Q: What does PET-OMat-S+D3(BJ) (machine-learned potential) give for Cd3Hg3SeTe5 (space group Pmm2) (remark: without LO-TO splitting)?
A: The highest phonon wavenumber at q = 0 (without LO–TO splitting) is 168 1/cm.

Task: estimate the DFT (PBEsol) result for Y4GeO8 (space group C2/m).
Answer: lowest optical-branch frequency at the BZ center (negative for an imaginary mode) -189.6 1/cm, mean electronic dielectric constant ε∞ 4.153 and orientationally averaged refractive index in the long-wavelength limit 2.038
As measured, Y4GeO8 (phase not stated) has a refractive index of 1.887.

Q: What does DFT (r2SCAN) give for Ti6Al3C2N (space group Cm) ((010)-plane biaxial strain: +1.2%)?
A: The largest C–ligand distance in the first coordination shell is 2.122 Å and the perpendicular strain ε⊥ along the (010) normal is -0.517 %.

Q: What does DFT-LDA give for Na2AgAuF8 (space group Fmmm) (remark: doubtful: it includes the strain energy of another functional's geometry)?
A: The formation energy from the elements is -1.88 eV atom⁻¹.

Q: What does HISS give for SnSi4Ge2C (space group Cm) (-4.5% biaxial strain in (001), no Poisson relaxation)?
A: The calculated band gap is 0.00 eV.

Q: What does PET-OMat-S (machine-learned potential) give for SnSi3O8 (space group Pmmm)?
A: The isotropic shear modulus μ (Hill approximation) is 142.3 GPa, the VRH Young's modulus is 354.6 GPa, the Poisson's ratio (Voigt–Reuss–Hill average) is 0.246, the longitudinal sound speed in the polycrystalline material is 9.216 km s⁻¹, the transverse acoustic velocity vT in polycrystalline form is 5.349 km s⁻¹ and the θD from the mean sound velocity is 843.1 K.

Task: estimate the DFT (r2SCAN) result for Cu2ZrTe3 (space group C2/m) (at 2 GPa).
Answer: electronic DOS in a window of about ±0.4 eV centered on the Fermi energy 0.098 states/eV per atom

Q: What does hybrid DFT (HSE06) give for Ga3AlN4 (space group P-43m) (uniaxial strain ε = -0.8% along [001])?
A: The calculated lowest direct band-gap energy E_dir is 3.627 eV.
Experiment gives Ga3AlN4 (alloy, P63mc) a band gap of 3.95 eV (film, 106 nm, 300 K, spectroscopic ellipsometry).

Q: What does SevenNet-0 (machine-learned potential) give for TiMo2AlC2 (space group P63/mmc)?
A: The K0 is 182 GPa.

Q: What does rSCAN give for CaF2-type NiSi2?
A: The formation energy from the elements is -0.33 eV atom⁻¹.
When it is measured, the formation enthalpy is -20.7 kcal/mol, or -0.299 eV/atom (CaF2 type).

Q: What does DFT (PBEsol) give for V4Mo (space group R-3m) (12 GPa)?
A: The lowest optical-branch frequency at the BZ center (negative for an imaginary mode) is 223.9 1/cm.

Task: estimate the DFT (r2SCAN) result for Cd6S5Se (space group P31m).
Answer: conduction-band effective mass 0.15 m0

Task: estimate the HSE12s result for RhPd3 (space group I4/mmm).
Answer: calculated band gap 0.00 eV

Task: estimate the AM05 result for LiYNiSi (space group F-43m).
Answer: lowest optical-branch frequency at the BZ center (negative for an imaginary mode) 185.7 1/cm

Q: What does hybrid DFT (HSE06) give for Sr2Ca2Mg2AsP3 (space group Cm) (+1.5% shear strain between [001] and [010])?
A: The calculated lowest direct band-gap energy E_dir is 2.045 eV, the elastic strain energy is 0.697 meV/atom and the shear stress is 0.589 GPa.

Task: estimate the DFT (PBEsol) result for Al (space group Im-3m) (remark: doubtful).
Answer: Fermi-surface average of vF 15.83 10⁵ m/s

Task: estimate the evGW@r2SCAN result for In4Ga3AlP8 (space group P-4m2).
Answer: calculated lowest direct band-gap energy E_dir 2.122 eV

Task: estimate the DFT (PBEsol) result for Mg2Sn2GeO8 (space group C2).
Answer: cell volume per atom 11.8 Å³/atom

Q: What does DFT (PBEsol) give for BaAuZnGe2 (space group I4mm)?
A: The lowest optical-branch frequency at the BZ center (negative for an imaginary mode) is 56.34 1/cm, the phonon-limited in-plane resistivity ρab at 300 K is 23.76 μΩ cm, the c-axis electron-phonon resistivity at 300 K is 23.21 μΩ cm, the λe-ph is 0.375 and the electronic mean free path at T = 300 K is 9.976 nm.

Task: estimate the DFT (PBEsol) result for Pt5Ag3 (space group R-3m).
Answer: electronic DOS in a window of about ±0.2 eV centered on the Fermi energy 0.711 states/eV per atom, isotropic shear modulus μ (Hill approximation) 74.04 GPa, VRH Young's modulus 199.7 GPa, C11 366.9 GPa, C12 166.9 GPa and C13 146.9 GPa

Task: estimate the DFT (PBEsol) result for MoCuAl2 (space group P4/mmm).
Answer: longitudinal sound speed in the polycrystalline material 6.479 km s⁻¹, transverse acoustic velocity vT in polycrystalline form 3.542 km s⁻¹ and θD from the mean sound velocity 490.4 K

Q: What does HSE06+BSE give for GeH4 (space group I-43m)?
A: The ground-state direct-exciton binding energy is 1.550 eV, the lowest optically allowed excitonic transition energy is 6.047 eV and the BSE refractive index at 589 nm is 1.716.

Task: estimate the DFT (r2SCAN) result for KRbSiF2Cl4 (space group Cm).
Answer: conduction-band effective mass 0.63 m0

Q: What does DFT (PBEsol) give for Mg3CdSSeTe2 (space group Cm) (1 GPa)?
A: The cell volume per atom is 28.2 Å³/atom.